When orthorhombic dititanium carbide (Pbcn, no. 60) is calculated with r2SCAN, the average volume per atom is 13.0 Å3/atom.
When cubic Ni1 Si1 Ta1 (F-43m, no. 216) (at 20 GPa) is calculated with PBEsol, the frequency of the lowest Γ-point optical mode (negative values denote imaginary frequencies) is 278.9 cm-1 and the electronic MFP λ_e (T = 300 K) is 1.908 nm.
We ran PBEsol on tetragonal Ba1 Ga1 Sr2 (P4/mmm, no. 123) and found that its Debye temperature from elastic constants is 163.0 K.
We ran PBEsol on orthorhombic Ir2 Mo1 Zr3 (Cmmm, no. 65) and found that its density of states within about 0.2 eV of the Fermi energy is 0.469 states/eV per atom, its VRH shear modulus G is 74.64 GPa, its aggregate Young's modulus Y (VRH) is 199.1 GPa, its Poisson's ratio (Hill) is 0.334, its longitudinal wave speed c_L in a polycrystal is 5.003 km/s and its polycrystalline transverse sound velocity is 2.499 km/s.
We ran WC on K2Ba2AsP (P-4m2) and found that its computed minimum direct band gap is 0.905 eV.
As measured, Zn1 Zr1 (Pm-3m) has a volume of 18.56 Å³/atom (diffraction). When orthorhombic Zn1 Zr1 (Pnma, no. 62) is calculated with HSE06, the average volume per atom is 18.8 Å3/atom.
We ran WC on Pd2AgSn (P4/mmm) (on the lattice of Au2AgSn) and found that its density of states within about 0.2 eV of the Fermi energy is 0.420 states/eV per atom.
We ran r2SCAN on CeFeGe3 (I4mm) (-2% uniaxial strain along [001]) (remark: doubtful: the average over energy may be far from the value at the Fermi level itself, and can even change the other way) and found that its density of states within about 0.2 eV of the Fermi energy is 0.861 states/eV per atom.
We ran PBEsol on BaAu3Ga (I4mm) and found that its density of states within about 0.2 eV of the Fermi energy is 0.464 states/eV per atom, its VRH shear modulus G is 9.44 GPa, its aggregate Young's modulus Y (VRH) is 27.22 GPa, its C11 is 110.8 GPa, its C12 is 42.78 GPa and its C13 is 77.30 GPa.
We ran r2SCAN on TaPd5 (Cmmm) (remark: without LO-TO splitting) and found that its highest Γ-point phonon frequency is 215 cm-1.
We ran PET-MAD-S 1.6 (machine-learned potential) on Sr2Ca2Bi2S (I4/mmm) (-4.5% uniaxial strain along [001]) and found that its average volume per atom is 33.2 Å3/atom.
We ran BEEF-vdW on orthorhombic Ir1 Ta1 (Cmcm, no. 63) and found that its density of states within about 0.2 eV of the Fermi energy is 0.625 states/eV per atom and its mean Fermi speed is 3.950 10⁵ m/s.